DFT results

| Formula | Symmetry | System | experimental value | Method | Remark | Result |
|---|---|---|---|---|---|---|
| trigonal ordered In0.5Al0.5P0.5Sb0.5 | P3m1 | - | - | PBE | - | a-axis lattice constant 4.248 Å; c-axis length 7.118 Å; density 4.396 g/cc; mean nearest-neighbor separation 2.581 Å; shortest interatomic contact 2.532 Å |
| zinc-blende GaN | - | (110) facet, 8.0 Å thick | GaN (P63mc): electron affinity 4.1 eV | PBE0@PBE | - | electron affinity (EA) 3.52 eV |
| ScAlO3 | R3c | (11-20) surface, 5.1 Å film | - | PBE | - | electron affinity (EA) 2.63 eV |
| orthorhombic PdSi | - | (001) facet, 12.2 Å thick | - | PBE | doubtful: it includes the strain energy of another functional's geometry | surface formation energy 1.53 J m-2 |
| Rb3NaMg4F12 | Im-3m | neutral H interstitial, 40-atom cell | - | PBE | doubtful | maximum site-projected spin moment 0.653 μ_B |
| hexagonal MoN | P63/mmc | (11-20) facet, 4.3 Å thick | - | PBE | - | surface formation energy 2.28 J m-2 |
| epsilon-FeSi-type NiSi | - | (001) facet, 4.5 Å thick | - | PBE | doubtful: the average over energy may be far from the value at the Fermi level itself, and can even change the other way | electronic DOS in a window of about ±0.2 eV centered on the Fermi energy 0.333 states/eV per atom |
| monoclinic HfSSe | P21/m | isolated sheet, 2-layer | - | PBE+D3(BJ) | - | conduction-band effective mass 0.38 m0 |
| monoclinic ordered W0.5Mo0.5SeTe | Cm | isolated sheet, number of layers: 1 | - | HSE06@PBE | - | calculated electronic band gap 1.81 eV |
| beta-N4Si3 | - | v_Si⁰ center, 42-atom simulation cell | - | PBEsol | doubtful: the moment doesn't fit the electron count, so bands are partly filled on this k-mesh | M_tot per cell 3.691 μ_B; maximum site-projected spin moment 0.686 μ_B |
| Se3Y2 | - | v_Se⁰ center (6-fold site) in a sheet, 35-atom simulation cell | - | HSE06@PBE | - | ionization potential (IP) 5.48 eV |
| trigonal GaN2Y | P3m1 | - | - | PBEsol | - | a-axis lattice constant 3.519 Å; c-axis length 5.449 Å; density 5.303 g/cc; mean nearest-neighbor separation 2.020 Å; average nearest-neighbor distance around Y (CN = 4) 2.194 Å |
| monoclinic As2Ga5InP3Sb | Pm | - | - | MS2 | doubtful: it includes the strain energy of another functional's geometry | E_mix (ref. InGa5P3As3 and InGa5P3Sb3, both Pm) 7.297 meV per atom |
| cubic ordered IrAl0.25Ga0.75 | Im-3m | - | - | PBEsol | - | density 15.24 g/cc; mean nearest-neighbor separation 2.610 Å; a-axis lattice constant 6.027 Å; average nearest-neighbor distance around Ga (CN = 8) 2.610 Å; average nearest-neighbor distance around Al (CN = 8) 2.610 Å |
| hexagonal close-packed Zn | - | (10-10) facet, 11.3 Å thick | - | PBEsol | - | mean nearest-neighbor separation 2.586 Å; vertical distance between the film's topmost and bottommost nuclei 9.274 Å; shortest interatomic contact 2.586 Å |
| cotunnite-type Cl2Sn | Pnma | - | a = 7.793, b = 4.43, c = 9.207 Å (diffraction, on the paper's own axes) | rev-vdW-DF2 | - | a-axis lattice constant 7.707 Å; cell length b 4.385 Å; c-axis length 9.190 Å |
| Al2MnCu | P4/mmm | (110) surface, 7.9 Å film | - | LDA | - | electronic DOS in a window of about ±0.2 eV centered on the Fermi energy 0.577 states/eV per atom; spin polarization ratio near the Fermi energy -16.28 %; maximum site-projected spin moment 3.277 μ_B |
| trigonal FeMo2O8Rb | P-3m1 | (10-10) facet, 4.9 Å thick | - | PET-OMat-S (machine-learned potential) | - | surface formation energy 1.77 J m-2 |
| orthorhombic ordered Sn0.25Ge0.125Si0.625 | Amm2 | - | - | LDA | - | volume 22.8 Å³/atom |
| TiHf2O6 | C222 | - | - | HSE03 | - | calculated largest gap near E_F 5.782 eV; calculated E_LUMO − E_HOMO 5.782 eV |
| triclinic ordered Sr0.5Ca1.5Pd2In | P1 | - | - | LDA | - | electronic DOS in a window of about ±0.4 eV centered on the Fermi energy 0.430 states/eV per atom; E_mix (ref. Sr2Pd2In and Ca2Pd2In, both C2/c) 6.728 meV per atom |
| triclinic ordered MgGa0.5Al1.5O4 | P1 | Ge_Al center (site 3 of 3), 1 out of 6 | - | HSE06 | - | calculated largest gap near E_F 2.323 eV; calculated E_LUMO − E_HOMO 0.000 eV |
| tetragonal AgCuIn4 | I422 | - | - | AM05 | - | electronic DOS in a window of about ±0.2 eV centered on the Fermi energy 0.388 states/eV per atom |
| H-BLaO3 | - | (010) facet, 10.3 Å thick | - | HSE06 | - | ionization potential (IP) 7.49 eV |